r²SCAN+SOC predicts that AlB3PNAs2 (space group No. 8) has a volume of 12.8 A^3/atom.

DFT-HSE06 predicts that Au4ZrS4 (space group No. 121) has a volume of 22.9 A^3/atom.

In experiments on unstrained CsNO3 (P31), the volume is 17.70 Å³/atom (diffraction). DFT-PBEsol gives CsNO3 (space group No. 59) (+2% biaxial strain in the (100) plane) a volume of 17.7 A^3/atom.

vdW-DF3-opt1 predicts that Be2F3I (space group No. 8) has a volume of 18.7 A^3/atom.